Computed values

Zn3Ga2Te6 (C2) / HSE06 / computed band gap 1.5 eV; vs lab value: Zn3Ga2Te6 (alloy, F-43m): band gap = 1.53 eV (300 K, handbook value)
monoclinic MnVSiO5 (Cc) / r2SCAN+U / computed band gap 1.1 eV
cubic PaRh2Ga (Fm-3m) / r2SCAN / computed band gap 0.0 eV
2H-SrNiO3 / r2SCAN+U / computed band gap 1.8 eV